r2SCAN+rVV10 predicts that TiIrBi (space group F-43m) has a density-of-states mass of the electrons of 0.57 mₑ, an electron mass in the lightest direction of 0.52 mₑ, an electron mass in the heaviest direction of 0.52 mₑ, an electrons' distance to the next band at their edge of 1.11 eV, a density-of-states mass of the holes of 2.76 mₑ and a hole mass in the lightest direction of 0.88 mₑ.
DD-RSH-CAM with spin-orbit coupling gives CdSnSiO5 (space group C2/c) a calculated excess of the least direct gap over the band gap by DD-RSH-CAM of 0.08 eV.
DFT (r2SCAN) predicts that LiLuAl2 (space group Fm-3m) has a density of 5.14 g/cm³, an energy above competing phases of 180 meV/atom, a cohesive energy of 3.50 eV/atom and a states at Fermi level of 0.24 per eV per atom.
r2SCAN+rVV10 predicts that SnSr3Br4F4 (space group P4mm) has a volume of 21 Å³/atom.
DFT (r2SCAN) gives AlPd2Y (space group P6_3/mmc) a volume of 19 Å³/atom.
PBE+D3 gives antimony selenide iodide (SbSeI) (space group Pnma) a formation energy of -0.3 eV/atom. Experiment gives it a formation enthalpy of -77.31 kJ/mol, or -0.2671 eV/atom (powder, 298 K, electromotive force).
hybrid DFT (HSE06) predicts that wurtzite aluminium nitride (space group P6_3mc) has a net magnetic moment of 0.0 μB/atom.
r2SCAN+rVV10 predicts that Bi3Ba2K3 (space group I-42m) has a formation energy of -0.8 eV/atom.
PBEsol, at 300 K with vibrations predicts that Zr3C2 (space group C2/c) has a volume at 300 K with vibrations by PBEsol of 15.41 Å³ per atom.
r2SCAN+rVV10, for the best-conducting or the mean polarisation gives Th2CsS6 (space group Immm) a photon energy at which transitions between bands give an ε2 of 1 for the best-conducting or the mean polarisation of 1.86 eV and an energy of the lowest plasmon for the best-conducting or the mean polarisation of 11.91 eV.
DFT (r2SCAN) gives Sn2MnF6 (space group Ccc2) a net magnetic moment of 0.0 μB/atom.
DFT (r2SCAN) gives the NiWB2 (210) surface (space group Pnma) (treated as non-magnetic) a work function of 4.8 eV.
DFT (r2SCAN) predicts that GaZnNb4C2 (space group P-6m2) has a formation energy of -0.5 eV/atom.
HSE06, of the electrons alone, at long wavelengths gives TlIF4 (space group C2/m) a birefringence of 0.186 and a refractive index of 1.577.
r2SCAN+rVV10 gives Pt6HgIn5 (space group P-62m) a density of 13.39 g/cm³, an energy above competing phases of 38 meV/atom, a cohesive energy of 4.73 eV/atom and a states at Fermi level of 0.30 per eV per atom.
hybrid DFT (HSE06) gives CaBaH2I2 (space group P4mm) a calculated band gap of 3.3 eV.